Simulation summary

| Crystal | Space group | System | Theory | Remark | Result | observed |
|---|---|---|---|---|---|---|
| NbMo | Amm2 | - | BEEF-vdW | - | electronic density of states near the Fermi level (within about 0.2 eV) 0.684 states/eV per atom | - |
| ordered Zr0.25Ti0.75Si | Cm | uniaxial [100] strain of -1% | PBEsol | - | lowest zone-centre optic mode frequency (negative when imaginary) 154.6 cm⁻¹ | - |
| Pb4Cd2SeS3Te2 | Cm | - | r2SCAN | - | average nearest-neighbor distance around Se (CN = 6) 3.057 Å; average nearest-neighbor distance around S (CN = 6) 2.947 Å | - |
| rock-salt InSe | - | - | r2SCAN | - | E_f -0.54 eV atom⁻¹ | InSe (R3m): formation enthalpy = -118 kJ/mol (at 298 K) |
| Co3Ga2Al | P4/mmm | - | r2SCAN | without LO-TO splitting | highest phonon wavenumber at q = 0 (without LO–TO splitting) 381 cm⁻¹ | - |
| Al2SbBi | P-4m2 | - | mBJ | - | calculated energy gap 1.11 eV | - |
| Ta3Tl | P4/mmm | at 4.5 GPa | HISS | - | calculated energy gap 0.00 eV | - |
| InB4PSb4 | I-4 | - | RS-DDH+SOC | - | calculated energy gap 0.95 eV | - |
| GaSc2BP4 | Pm | - | r2SCAN | - | density 3.520 g cm⁻³; average nearest-neighbour interatomic distance 2.214 Å; a-axis lattice constant 4.133 Å; cell length b 3.704 Å; unit-cell edge length c 9.070 Å; cell angle beta (conventional cell) 90.05 deg | - |
| AsSe2S3F | P1 | - | rVV10 | - | V/N 24.1 Å^3/atom | - |
| SnSe | I4/m | - | optPBE-vdW | - | E_f -0.37 eV atom⁻¹ | SnSe (SOL-B): formation enthalpy = -22.6 kcal/mol, or -0.49 eV/atom (298 K) |
| Zn6HgSe3Te4 | R3m | with the lattice vectors of Cd6HgSe3Te4 | r2SCAN | without LO-TO splitting | highest phonon wavenumber at q = 0 (without LO–TO splitting) 187 cm⁻¹ | - |
| ordered Cd0.2Zn0.8O | I4/mmm | - | MACE-MPA-0 (machine-learned potential) | - | shear modulus (VRH average) 53.93 GPa; Young's modulus (Voigt–Reuss–Hill average) 145.1 GPa; elastic constant C11 227.4 GPa; elastic constant C12 99.61 GPa; elastic constant C13 131.8 GPa; elastic constant C33 229.6 GPa | - |
| As4S7 | P-1 | - | rev-vdW-DF2 | doubtful: it includes the strain energy of another functional's geometry | E_f -0.05 eV atom⁻¹ | - |
| NaGeP | P6_3mc | - | r2SCAN | - | V/N 21.5 Å^3/atom | - |
| ZnAlAsTe | R3m | - | LDA | - | calculated smallest valence-to-conduction band gap at the same k-point 1.108 eV | - |